DFT results

(111) ScNi4As2 surface (P4_2/mnm, no. 136), no spin | DFT-r2SCAN | surface energy: 1.64 J/m2
TbFe4C (P6/mmm, no. 191) | DFT-r2SCAN | shear modulus: 86 GPa | Young's modulus: 218 GPa
tau-MnAl | DFT-r2SCAN | ratio of the second-greatest to the greatest of the three principal plasma energies: 0.60 | share of sunlight that a flat surface absorbs: 44 % | transmittance of daylight through a film 10 nm thick: 28 % | plasmonic quality −ε1/ε2 at 250 nm: 0.00 | reflectance at 250 nm: 44 % | contrast of the reflectance between polarisations at 250 nm: 2 points
BiSc3S6 (P2_1/m, no. 11) | r²SCAN+rVV10 | formation energy: -1.74 eV/atom
SrPd4As2 (P42/mnm) | linear response in r²SCAN | electron-phonon coupling λ in r2SCAN: 0.36
Ti4TaC4 (I4/m, no. 87) | Meep, on r²SCAN | wire-grid extinction ratio at 365 nm: 29.9 dB | wire-grid transmittance at 365 nm: 65 %
MgScAlO4 (R3m, no. 160) | r²SCAN+rVV10 | volume: 10.7 Å³/atom
(110) BaRh2Ga2 surface (Fddd, no. 70) | DFT-r2SCAN | work function: 3.41 eV
BaV3O8 (P21/m) | r²SCAN, quasi-harmonic to first order | mean linear thermal expansion at 300 K by r2SCAN: 9.6 10⁻⁶/K | mean linear thermal expansion from 300 to 1000 K by r2SCAN: 10.5 10⁻⁶/K | mean Grüneisen parameter at 300 K by r2SCAN: 0.85 | thermal pressure coefficient at 300 K by r2SCAN: 1.93 MPa/K
Y2SiTe (R-3m, no. 166) | r²SCAN+rVV10 | bulk modulus: 65 GPa
BS (P63/mmc) | rev-vdW-DF2 | formation energy: -0.45 eV/atom
YBiO3 (R3c, no. 161) | r²SCANh | formation energy: -2.52 eV/atom
hexagonal Ga2S3 (P61) | r²SCANh | electronic permittivity: 5.23 | lowest optical vibration at Γ: 46 cm⁻¹ | highest vibration at Γ, with the longitudinal shift: 434 cm⁻¹ [lab value: Ga2S3 (γ, F-43m): electronic permittivity 5.8 (298 K, infrared reflectivity)]
(112) Sc2Cd3In3 surface (Pmmm, no. 47) | DFT-r2SCAN | work function: 3.97 eV
Ca2Sb2O7 (Imma) | DFT-r2SCAN (remark: without LO-TO splitting) | highest zone-center phonon: 837 cm-1
AgCd2GaS4 (Pmn2_1, no. 31) | DFT-r2SCAN | volume: 23.5 Å³/atom [lab value: volume 23.30 Å³/atom (293 K, diffraction)]
BaSn3S4 (P2_1/c, no. 14) | DFT-HSE06 | computed band gap: 1.41 eV
LiSnS2 (R-3m, no. 166) | r²SCAN+rVV10 | density: 4.12 g/cm³ | energy above competing phases: 86 meV/atom | cohesive energy: 3.66 eV/atom | states at Fermi level: 0.34 per eV per atom
ZnSiAsP (Cc, no. 9) | DFT-HSE06 | computed band gap: 1.81 eV
(01-1) Cr6O11 surface (P-1, no. 2) | DFT-r2SCAN | work function: 5.56 eV
Sr2SiO4 (Imma, no. 74) | DFT-r2SCAN | density: 4.41 g/cm³ | energy above competing phases: 231 meV/atom | cohesive energy: 5.87 eV/atom [lab value: Sr2SiO4 (orthorhombic, Pnma): density 4.5 g/cm³ (298 K)]
UAl (Pmma, no. 51) | DFT-r2SCAN | density: 11.94 g/cm³ | energy above competing phases: 7 meV/atom | cohesive energy: 4.73 eV/atom | states at Fermi level: 1.14 per eV per atom
Ca2MoO4 (Pbca) | DFT-HSE06 | static dielectric constant: 16.1
SrLu2Se4 (Pnma) | r²SCAN+rVV10, without spin-orbit coupling, over all directions | electron effective mass: 0.44 m_e
wurtzite-stannite Ag2HgSnS4 | HSE06 with spin-orbit coupling where it matters, at 300 K | density-of-states mass of the electrons in HSE06: 0.14 mₑ
1:2 ordered perovskite Ba3MgNb2O9 | DFT-r2SCAN | formation energy: -3.21 eV/atom
MnAl2Si (P63/mmc) | r²SCAN, with independent particles | film's extinction coefficient k at 365 nm: 2.21 | film's refractive index n at 365 nm: 4.40
LaBN2 (P-1) | DFT-r2SCAN | bulk modulus: 128 GPa
ordered Sc2Mg0.5Zn2.5 (P4/mmm, no. 123), spin-orbit: if heavy | linear response in r²SCAN | electron-phonon coupling λ: 0.32
Fe4Pd5 (I4/mmm), (211) surface | DFT-r2SCAN | work function: 4.43 eV
Zn2V3O8 (P6_3mc, no. 186) | r²SCAN+U (remark: the magnetic order is undecided) | magnetic moment: 0.23 μB/atom
Y2Co2Zn (Immm, no. 71) | DFT-r2SCAN | bulk modulus: 86 GPa